We ran hybrid DFT (HSE06) on Zr2InN (R3m) and found that its softest optical mode frequency at q = 0 (negative if unstable) is 85.22 cm-1.
We ran PET-OMAD-S (machine-learned potential) on BaMoO4 (P21/m) and found that its Debye characteristic temperature from elastic data is 220.7 K. In experiments on BaMoO4 (I41/a), the Debye temperature is 295 K (calorimetric, relaxation calorimetry at very low temperatures).